PET-OMat-S (machine-learned potential) predicts that Au2Mn2AsSb (space group P4mm) has a frequency of the lowest Γ-point optical mode (negative values denote imaginary frequencies) of 39.17 cm-1.
PBE predicts that Sr2PbZrO6 (space group Fm-3m, cubic) has a formation energy per atom of -2.46 eV per atom.
PBE gives AlBN2 (space group R3m) (+0.5% biaxial strain in the (0001) plane) a volume per atom of 8.4 Å³/atom.
PBE gives W3GeSn5 (space group Fmm2, orthorhombic) a mean density of states in a window of roughly ±0.2 eV centred on EF of 0.302 states/eV per atom.
r2SCAN predicts that InScO3 (space group P3m1, trigonal) has an electron effective mass of 0.37 m_e.
revPBE gives Al3NSb2 (space group P3m1, trigonal) a calculated energy gap of 0.00 eV.
PBEsol predicts that NbWCrN3 (space group P3m1, trigonal) (remark: not the ground state; doubtful) has a volume per atom of 9.6 Å³/atom.
MACE-MPA-0 (machine-learned potential) predicts that RuCo2Pt3Ni2 (space group P4mm, tetragonal) has a C44 of 126.2 GPa.
PBE predicts that a 2D sheet of SnZnSe2 (remark: doubtful) has an E_vac − E_CBM of 4.13 eV.
PBEsol predicts that Au4Ag5Sn3 (space group P3m1, trigonal) ((0001) in-plane biaxial strain of +1.2%) has a mean density of states in a window of roughly ±0.4 eV centred on EF of 0.239 states/eV per atom and an average of the two in-plane principal stresses (tension taken as positive) of 1.970 GPa.
revPBE predicts that delafossite CuInO2 (space group R-3m, rhombohedral) ((0001) in-plane biaxial strain of +2%) has a volume per atom of 15.2 Å³/atom. As measured, unstrained CuInO2 (R-3m) has a volume of 13.60 Å³/atom (diffraction).
rVV10 gives cubic SrZrO3 (space group Pm-3m) (at 4.5 GPa) a Hill-averaged Poisson ratio of 0.268, a longitudinal wave velocity of the polycrystalline aggregate of 7.554 km/s, a speed of sound (shear waves, polycrystal) of 4.252 km/s and a θD from the mean sound velocity of 581.3 K. In experiments on SrZrO3 (Pnma) at ambient pressure, the Poisson's ratio is 0.25.